Simulation summary

AgRb2SbBr6 in Fm-3m, #225
functional: HSE06@PBE
calculated band gap: 1.56 eV

Ge3SiO8 in C2
functional: HSE06@PBE
calculated band gap: 5.49 eV

HgCdSTe in P4/mmm, #123
functional: PBEsol
calculated band gap: 0.00 eV

pyrite-type SnO2 in Pa-3
functional: rSCAN
calculated band gap: 1.51 eV
lab value: SnO2 (P42/mnm): band gap 3.5 eV (approximate)

Al2YLaO6 in R32, #155, +2% strain along the [0001] axis, no transverse cell relaxation
functional: r2SCAN
calculated band gap: 5.01 eV

Mg5Cd3S8 in P-4, +1% uniaxial strain along [100]
functional: HSE06@PBE
calculated band gap: 3.46 eV

HfTiN2F2 in P-4m2
functional: PBEsol
calculated band gap: 2.22 eV

Zn2GaNi in P4/mmm, #123
functional: PBEsol
calculated band gap: 0.00 eV

ZnCdS2 in P3m1, #156, -4.5% biaxial strain parallel to (0001), zero out-of-plane strain
functional: HSEsol
calculated band gap: 2.24 eV

SrZrO3 (SZO) in R3m, #160
functional: PBE0@PBE
calculated band gap: 6.03 eV

ZrSiO4 (zirconium orthosilicate) in C2, #5, constrained to the GeSiO4 lattice
functional: r2SCAN
calculated band gap: 5.54 eV
lab value: unstrained ZrSiO4 (I41/amd): band gap 7.1 eV (estimate from synchrotron-excited luminescence spectra)

GaAuLi2 in F-43m, #216, at 10 GPa
functional: MS2
calculated band gap: 0.00 eV

MoNbN2 in P63/mmc, #194, +2.4% axial strain in the [0001] direction
functional: PW91
calculated band gap: 0.00 eV

CdTeMoO6, free-standing 2D crystal, biaxial in-plane strain ε = +0.5%
functional: HSE06@PBE
calculated band gap: 4.64 eV

Ga4SeS3, free-standing 2D crystal, uniaxial strain of +1.6% in the sheet plane, transverse to the shortest primitive vector
functional: HSE06@PBE
calculated band gap: 2.96 eV

HfZrPb2O6 in R3m, #160
functional: GW (G0W0@PBE)
calculated band gap: 3.52 eV

YCd4SbO4 in P4/mmm
functional: PBE+SOC
calculated band gap: 0.00 eV

SnGe3 in P-6m2
functional: r2SCAN
calculated band gap: 0.00 eV

YTaO4 (yttrium tantalate) in P21, #4, (010) in-plane biaxial strain of -1%
functional: HSE06@PBE
calculated band gap: 4.98 eV
lab value: unstrained YTaO4 (phase not stated): optical gap 5.2 eV (luminescence excitation spectrum)

W2Ta in Fmmm, #69, (001) in-plane biaxial strain of +0.75%
functional: LDA
calculated band gap: 0.00 eV

Mg3S2Se in P3m1
functional: HSE06
calculated band gap: 3.60 eV

InSbTe3, free-standing 2D crystal, biaxial in-plane strain ε = +1.5%
functional: PBE
calculated band gap: 0.37 eV

SiSn in I-4m2, #119, at 6 GPa
functional: LDA
calculated band gap: 0.00 eV

V2CSi in R-3m, #166
functional: PBE
calculated band gap: 0.00 eV

PdLi2O2 in Immm, #71
functional: r2SCAN0
calculated band gap: 4.17 eV

ReFePtNi in Pmmm, on the lattice of MnFePtNi
functional: LDA (VWN)
calculated band gap: 0.00 eV

cubic zinc(II) selenide, +3% biaxial strain parallel to (111), zero out-of-plane strain
functional: HSE06@PBE
calculated band gap: 1.75 eV
lab value: ZnSe (F-43m): band gap 2.7 eV (p-type)

MoWSe4 in P-6m2, #187, (0001) in-plane biaxial strain of +2%
functional: HSE06@PBE
calculated band gap: 1.14 eV
lab value: Mo0.5W0.5Se2 (monolayer, P63/mmc): optical gap 1.57 eV (monolayer, 300 K, photoluminescence)

GeSi3O8 in C2/m, #12, +2% biaxial strain parallel to (100), zero out-of-plane strain
functional: PBEsol
calculated band gap: 3.27 eV

Sn3SiC4 in P-43m, #215
functional: MS2
calculated band gap: 1.75 eV

cubic LaAlO3 in Pm-3m, +2% biaxial strain in the (001) plane
functional: PBE
calculated band gap: 3.15 eV
lab value: unstrained LaAlO3 (rhombohedral perovskite, R-3c): band gap 5.5 eV (single crystal, 300 K, VUV optical absorption)

CdSn5O6 in Cmm2
functional: HSE06
remark: doubtful: the step to a band edge, which was taken from another method's bands, may not hold here
calculated band gap: 0.56 eV